First-principles data

Compound	Symmetry	System	Theory	Remark	Result	lab value
PtNiS4	C2/m	-	optB88-vdW	without LO-TO splitting	ω_max(Γ) 355 cm^-1	-
InGaPSb	P3m1	shear strain of +6.75% between the [0001] and [1-100] directions	PBEsol+D3	-	E_strained − E_unstrained 8.442 meV/atom; shear stress τ 1.489 GPa	-
1:2 ordered perovskite Ba3CaTa2O9	-	shear strain of +1.5% between the [1-100] and [11-20] directions	r²SCAN	-	static dielectric constant κ 46.2	unstrained Ba3CaTa2O9 (perovskite, P-3m1): static permittivity 30 (ceramic, microwave, 7 GHz)
W2SiGe	Cmmm	-	r²SCAN	-	ΔH_f 0.41 eV/atom	-
YPbGe	Pm	-	rev-vdW-DF2	doubtful	density of electronic states g(E) within roughly 0.4 eV on either side of the Fermi level 0.509 states/eV per atom	-
Sb	I4/mmm	-	GGA-PBEsol	-	density of electronic states g(E) within roughly 0.2 eV on either side of the Fermi level 0.670 states/eV per atom; mean Fermi speed 14.04 10⁵ m/s	-
Ba4Mg2Sb3As	Cm	-	r2SCAN+D4	-	computed direct gap E_g,dir 1.161 eV	-
In2Al5As4Sb3	R3m	-	HSE	-	computed direct gap E_g,dir 0.433 eV; hole effective mass (harmonic mean over directions) 0.218 m0	-
MnP-type NiSi	Pnma	biaxially strained by +4.5% in the (001) plane	GGA-PBEsol	-	EPC constant λ 0.281; 300 K electron mean free path 11.51 nm	-
Mg2AlIn3Se8	R-3m	-	r2SCAN+D3(BJ)	doubtful: it includes the strain energy of another functional's geometry	ΔH_f -0.96 eV/atom	-
Ni4Ag	R-3m	lattice fixed to that of Pd4Ag	HSE	-	net spin moment 0.77 μ_B/atom	-
Ta2NbTi3C3	P3m1	-	DFT-LDA	-	cell volume per atom 12.9 Å3/atom	-
ζ′-Au5Sn	-	uniaxial [0001] strain of -0.75%	HSE	-	lowest optical phonon frequency at Γ (imaginary shown as negative) 40.25 cm^-1	-
ThSi2-type YSi2	-	uniaxial [100] strain of -3%	GGA-PBEsol	-	cell volume per atom 18.6 Å3/atom	unstrained YSi2 (P6/mmm): volume 17.53 Å³/atom (diffraction)
RhCu2	Fd-3m	-	LDA+SOC	-	net spin moment 0.16 μ_B/atom	-
TiRe3S6Te2	P3m1	-	r2SCAN+D3(BJ)	-	ΔH_f -0.52 eV/atom	-
PbGe6Si	P3m1	-	MS2	-	density of electronic states g(E) within roughly 0.2 eV on either side of the Fermi level 0.131 states/eV per atom	-
RuCo3Ni2	P3m1	-	GGA-PBEsol	-	bulk modulus B 248 GPa	-
ZnMoO4	P2/c	-	r2SCAN0+SOC	-	computed electronic band gap 4.54 eV	band gap 3.22 eV (wolframite)
AgNO3	R-3c	-	SevenNet-l3i5 (machine-learned potential)	-	lowest optical phonon frequency at Γ (imaginary shown as negative) -36.74 cm^-1	-
Mg4RhNi	I422	-	OFR2	-	cell volume per atom 17.3 Å3/atom	-
NbNi	P4/nmm	-	MS-B86bl	-	cell volume per atom 14.3 Å3/atom	-
Rb2LiGaF6	Fm-3m	-	r²SCAN	-	static dielectric constant κ 9.0	-
MnFeCo6B4	Amm2	-	MACE-MPA-0 (machine-learned potential)	-	cell volume per atom 8.7 Å3/atom	-
Rb2AuBr	Fm-3m	-	HSEsol	-	cell volume per atom 34.3 Å3/atom	-
LuIrCoIn	F-43m	-	OFR2	-	cell volume per atom 16.5 Å3/atom	-
GaBNP	P3m1	biaxially strained by -4.5% in the (10-10) plane	PET-OMat-S (machine-learned potential)	-	E_strained − E_unstrained 64.41 meV/atom; mean in-plane stress σ_∥ (positive = tensile) -20.11 GPa	-
Sn2Ge2SSe3	R3m	-	DFT-LDA	doubtful: it includes the strain energy of another functional's geometry	ΔH_f -0.31 eV/atom	-
Na3Sr3AsSb2	P-62m	-	WC	-	cell volume per atom 29.7 Å3/atom	-
In3GaNAs3	P3m1	-	GGA-PBEsol	without LO-TO splitting	ω_max(Γ) 488 cm^-1	-
Hf3NbC4	P4/mmm	lattice fixed to that of Hf3ZrC4	GGA-PBEsol	-	resistivity ρ at 300 K 23.3 micro-ohm cm	-
HfTa3C2N2	P3m1	-	DFT-LDA	doubtful: it includes the strain energy of another functional's geometry	ΔH_f -0.87 eV/atom	-